First-principles data

When M′-neodymium tantalate is calculated with HSE06 (remark: 4f levels left out), the calculated E<sub>g</sub>^dir is 5.96 eV. We ran HSE06 on tetragonal GaInO<sub>4</sub>Sr in #82 and found that its enthalpy of formation is -1.98 eV/atom. When tetragonal BaCdFSb in #129 is calculated with r2SCAN+rVV10, the total magnetic moment per atom is 0.00 μB/atom. We ran PBEsol on trigonal PbSb<sub>2</sub>SnTe<sub>2</sub> in #156 and found that its total magnetic moment per atom is 0.00 μB/atom. We ran r2SCAN on hexagonal Au<sub>2</sub>Ba in #191 and found that its volume is 28.4 Å^3/atom. As measured, it has a volume of 27.44 Å³/atom (diffraction). We ran PBEsol on tetragonal Au<sub>2</sub>H<sub>4</sub>LiV<sub>3</sub> in #123 and found that its total magnetic moment per atom is 0.00 μB/atom. We ran r2SCAN on rhombohedral CMg<sub>2</sub>O<sub>3</sub>Ti<sub>2</sub> in #166 and found that its electrical resistivity at 300 K is 34.1 μΩ·cm. When monoclinic CaLi<sub>4</sub>Sn<sub>4</sub>Te<sub>7</sub> in #11 is calculated with r2SCAN+rVV10, the frequency of the lowest-lying optic mode at the zone centre is 22 cm^-1 and the maximum zone-center phonon frequency with LO-TO splitting is 384 cm^-1.